Cs2Cu3ZrF12 (R-3m): calculated and measured properties

### Lattice constant a
| source | value | notes |
|---|---|---|
| PBE | 7.239 Å | calculated |
| lab | 7.156 Å | 292 K, diffraction |
| lab | 7.166 Å | 295 K |

### Volume
| source | value | notes |
|---|---|---|
| PBE | 17.83 Å³/atom | calculated |
| r2SCAN+U | 16.8 Å³/atom | calculated |
| HSE06 | 17.4 Å³/atom | calculated |
| r²SCAN | 16.81 Å³/atom | calculated |
| PET-OMat-S (machine-learned potential) | 17.69 Å³/atom | calculated |
| lab | 16.79 Å³/atom | 292 K, diffraction |

### Lattice constant c
| source | value | notes |
|---|---|---|
| PBE | 21.21 Å | calculated |
| lab | 20.447 Å | 292 K, diffraction |
| lab | 20.46 Å | 295 K |